Computed values

crystal & symmetry & case & measured & method & calculated energy band gap [eV] \\
\hline
diarsenic triselenide & C2/m, No. 12 & - & As2Se3 (amorphous): optical gap 1.73 eV (optical absorption and reflectivity) & HSE06@PBE & 0.9 \\
SrPbZr$_2$O$_6$ & P4/mmm, No. 123 & - & - & HSE06 & 4.3 \\
Hf$_2$ZrS$_2$Se$_4$ & - & atomically thin sheet, ΔL/L$_0$ = +2.25% along the in-plane direction orthogonal to a shortest lattice vector, other dimensions clamped & - & r2SCAN & 1.2 \\
nickel hexathiohypodiphosphate & C2/m, No. 12 & - & band gap 1.8 eV (monoclinic layered, single crystal, spectroscopic ellipsometry) & rev-vdW-DF2 & 0.4 \\
HfTiO4 & I-4m2 & +1.5% biaxial strain in the (110) plane, other dimensions held & HfTiO4 (orthorhombic, Pbcn): optical gap 3.42 eV (film, as deposited, indirect allowed transition, XPS Hf:Ti 0.48:0.52, optical absorption) & LDA & 2.2 \\
KScHf$_2$O$_6$ & Amm2, No. 38 & pressure: 2.5 GPa & - & r2SCAN & 3.9 \\
yttrium monoaluminate & R3m, No. 160 & keeping the ScAlO$_3$ lattice & - & HSE06 & 5.0 \\
beryllium dichloride & P$\bar{3}$m1, No. 164 & uniaxially strained by -1.6% along [1$\bar{1}$00] & - & HSE06@PBE & 7.1 \\
hexagonal diamond elemental silicon & - & - & band gap 1.2 eV (4-layer polytype, optical transmission) & HSE06 & 1.0 \\
MgZn$_3$O$_4$ & P3m1, No. 156 & uniaxially strained by +2% along [0001] & Mg0.25Zn0.75O (alloy, wurtzite, P63mc): band gap 3.8 eV (film, 300 K, optical absorption) & GW (G₀W₀@PBE) & 2.5 \\
MgNiO2 & P-3m1 & - & - & revPBE & 0.3 \\
YScInN$_3$ & Imm2, No. 44 & - & - & PBEsol0 & 2.9 \\